First-principles data

* LiMgP (P42/mmc, No. 131): r2SCANh volume 17.8 Å³/atom
* delta-Ni5Ga3: DFT (PBE) volume 12.0 Å³/atom; vs experiment: volume 11.92 Å³/atom (diffraction)
* CaCrF6 (R-3, No. 148): r2SCAN meta-GGA density 2.99 g/cm³, energy above competing phases -31 meV/atom, cohesive energy 4.68 eV/atom
* Cs2AgHgF6 (P42/mnm, No. 136): r2SCAN meta-GGA density 6.04 g/cm³, energy above competing phases 5 meV/atom, cohesive energy 3.14 eV/atom
* FeCl (F-43m, No. 216): r2SCAN+U+rVV10 energy of formation -0.28 eV/atom
* CaSiB2O6 (I4/m): DFT (PBE) net moment 0.00 μB/atom
* K3HS (P21/m): a fit to the RPA's screening (on r2SCAN's bands) inverse range of the screening 1.14 Å⁻¹
* BaPbLaFeO6 (P-1): r2SCAN+U volume 13.9 Å³/atom
* P2NH3S2 (P1): r2SCAN+D4 computed band gap 2.62 eV
* KAgF2 (R-3m, No. 166): r2SCAN meta-GGA density 4.64 g/cm³, cohesive energy 3.39 eV/atom
* AgAu2RhO4 (C2/m, No. 12): DFT (PBEsol) density 10.04 g/cm³, states at Fermi level 0.59 per eV per atom
* Rb2CuMnBr6 (Pbam, No. 55): r2SCAN+rVV10 density 4.51 g/cm³, cohesive energy 3.12 eV/atom, states at Fermi level 0.097 per eV per atom